Simulation summary

Crystal & Symmetry & Case & Method & Volume [Å³/atom] & measured \\
\hline
La2NiSb & Pnma & - & SevenNet-0 (machine-learned potential) & 27.7 & - \\
Ba$_{5}$AuZn$_{4}$ & P4/mmm & - & DFT-PBEsol & 31.3 & - \\
AuNi2Sn2 & Pmma & - & PET-OMat-S (machine-learned potential) & 17.1 & - \\
PbGe$_{2}$H$_{6}$ & C2/m & - & DFT-r2SCAN & 12.9 & - \\
Mg2GaAl3O8 & R3m & -2.4% biaxial strain in the (10-10) plane & DFT-PBEsol & 9.3 & - \\
LuWF6 & Fm-3m & - & WC & 18.0 & - \\
RhPt$_{5}$Cu$_{4}$ & P4/mmm & - & DFT-r2SCAN & 13.7 & - \\
rutile HfO2 & P42/mnm & - & WC & 12.5 & HfO2 (P21/c): volume 11.53 Å³/atom (diffraction) \\
Mo$_{3}$Zn & Pm$\bar{3}$n & - & DFT-r2SCAN & 15.0 & - \\
Al$_{6}$Pd$_{5}$Ni & Immm & - & PET-OMat-S (machine-learned potential) & 14.2 & - \\
Cu6Ge & R-3m & - & DFT-PBEsol & 11.9 & - \\
Mg4Ge4Te3SSe4 & P1 & - & DFT-r2SCAN & 24.8 & - \\
MnFe$_{5}$CoNi & Immm & biaxial ε$_{∥}$ = -3%, (001) plane & DFT-PBEsol & 10.8 & - \\
InYGa & P$\bar{6}$2m & - & DFT-r2SCAN & 22.9 & - \\
Mn$_{2}$FeCoNi$_{2}$ & P3m1 & - & MEAM (force field) & 11.7 & - \\
Fe$_{3}$Pd$_{2}$Ni & Imma & biaxial ε$_{∥}$ = +1.6%, (001) plane & DFT-PBEsol & 12.6 & - \\